Formula	Symmetry	Case	Functional	Remark	Result	observed
Cu₃FeS₂Se₂	P4̄2m	superlattice, 2/2 stacking	r2SCAN meta-GGA	-	volume 19.9 Å³/atom	-
ordered In₂Te₀.₅S₀.₅	Cm	superlattice, 1/1 stacking	HSE06 hybrid DFT	doubtful: it includes the strain energy of another functional's geometry	formation enthalpy -0.24 eV per atom	-
AgCdNaSSe	P3m1	superlattice, 2/2 stacking	HSE06 hybrid DFT	-	formation enthalpy -0.70 eV per atom	-
BaCaCuLiO₄	Pmmm	superlattice, 1/1 stacking	BEEF-vdW	doubtful	average electron effective mass 1.59 m₀	-
Co₂CuFe₂Ga₂Ni	P4̄m2	-	DFT (PBEsol)	-	a-axis lattice constant 3.677 Å; unit cell dimension c 6.724 Å; mass density 8.975 g/cm³; nearest-neighbor distance averaged over all atoms 2.482 Å; mean Ga–neighbor distance (12 nearest neighbors) 2.527 Å	-
cubic CaGeO₃ perovskite	Pm3̄m	-	r2SCAN meta-GGA	-	average electron effective mass 0.23 m₀	-
AgIn₄LiSn₂Sr₂	Amm2	superlattice, 1/1 stacking	TASK	-	near-Fermi-level density of states (DOS, window half-width ≈ 0.4 eV) 0.168 states/eV per atom	-
fluorite-type PtAl2	Fm-3m	-	MS-B86bl	-	formation enthalpy -0.92 eV per atom	formation enthalpy -252 kJ/mol, or -0.8706 eV/atom (quoted from the de Boer and Pretorius compilations)